Simulation summary

Compound & Symmetry & System & Method & Remark & Result & expt. \\
\hline
RaS$_2$ & C2/c & (001) biaxial strain, ε = +0.8% & DFT-PBEsol & - & calculated lowest direct bandgap 1.612 eV & - \\
Ag$_3$Ca$_2$Ga & Cm & - & DFT-HSE06 & - & formation energy per atom -0.3 eV/atom & - \\
Hg$_3$S$_2$Te$_2$Zn & Amm2 & - & DFT (LDA) & - & Debye temperature from elastic wave velocities 157.9 K & - \\
Sc2SiGe & Amm2 & +2.25% shear strain between [010] and [001] & MS2 & - & DOS within ~0.2 eV of E$_F$ 0.478 states/eV per atom; mean magnitude of the group velocity on the Fermi surface 4.697 10⁵ m/s & - \\
ordered MgSe$_{0.4}$Te$_{0.6}$ & I$\bar{4}$m2 & - & DFT-HSE06 & - & calculated lowest direct bandgap 3.049 eV; G$_{VRH}$ 14.67 GPa; E$_{VRH}$ 39.33 GPa; second-order elastic constant C$_{11}$ 65.81 GPa; second-order elastic constant C$_{12}$ 24.11 GPa; second-order elastic constant C$_{13}$ 35.49 GPa & - \\
Ga3AsSb2 & P-3m1 & - & DFT-PBEsol & - & mean atomic volume 22 Å³/atom & - \\
Cd$_3$PbS$_4$ & Cm & - & DFT-r2SCAN & - & mean atomic volume 26 Å³/atom & - \\
WMoSe2S2 & P1 & - & r2SCAN+D3(BJ) & - & calculated band gap E$_g$ 1.0 eV & WMoSe2S2 (alloy, P63/mmc): optical gap = 1.74 eV (nanostructure, UV-Vis absorbance) \\
Mo$_3$NbTa & R3m & - & LDA (VWN) & - & DOS within ~0.2 eV of E$_F$ 0.543 states/eV per atom & - \\
Fe$_2$RuZn$_3$ & P4/mmm & at the lattice parameters of Fe$_2$RuAl$_3$ & SevenNet-l3i5 (machine-learned potential) & without LO-TO splitting & highest phonon wavenumber at q = 0 (without LO–TO splitting) 282 1/cm & - \\
Al$_2$In$_2$N$_5$Sc & R3m & at the lattice parameters of In$_2$GaAl$_2$N$_5$ & DFT-r2SCAN & - & total (electronic + ionic) dielectric constant 10 & - \\
Ag$_2$CsFrTe$_2$ & P$\bar{3}$m1 & - & r2SCAN+SOC & - & CBM effective mass 0.10 m_0 & - \\
O$_{11}$Sc$_2$Ti$_4$ & C2/m & - & SevenNet-0+D3(BJ) (machine-learned potential) & - & mean atomic volume 12 Å³/atom & - \\
ordered W$_{0.5}$Mo$_{0.5}$Ru & Cmmm & at the lattice parameters of WMoPt$_2$ & DFT-HSE06 & - & calculated band gap E$_g$ 0.0 eV & - \\
Fe$_3$N$_2$ & I4/mmm & +1.5% axial strain along [100] at fixed cross-section & DFT-r2SCAN & not the ground state & magnetization M 0.0 μ_B/atom & - \\
ordered Sc$_2$Se$_{2.5}$S$_{0.5}$ & Pm & - & vdW-DF2 & - & mean atomic volume 26 Å³/atom & - \\
Sr3ZnN2O & P4/mmm & - & vdW-DF2 & - & CBM effective mass 0.29 m_0 & - \\
O$_4$SnTi & I$\bar{4}$m2 & - & mBEEF & - & mean atomic volume 13 Å³/atom & - \\
SiTaZr & Imma & - & DFT-r2SCAN & - & formation energy per atom -0.5 eV/atom & - \\
ClNaO$_2$ & C2/c & [001] axis strained uniaxially by +0.5% & DFT-r2SCAN & - & total (electronic + ionic) dielectric constant 4 & - \\
MoNiO$_3$ & R$\bar{3}$ & (0001) biaxial strain, ε = +2% & DFT-PBEsol & - & mean atomic volume 10 Å³/atom & - \\
ReVS₃Se & P3m1 & - & r2SCAN+D3(BJ) & doubtful: a missing or small moment may come from starting with too little spin, or none & lowest ω$_{opt}$(Γ) (< 0 if imaginary) 37.32 1/cm & - \\
C$_3$N$_4$Si & Pm & - & r2SCAN+D3(BJ) & - & average ε$_∞$ 5.346; orientationally averaged refractive index in the long-wavelength limit 2.312 & - \\
SrBaSi & P42/mmc & - & DFT (LDA) & - & mean atomic volume 37 Å³/atom & - \\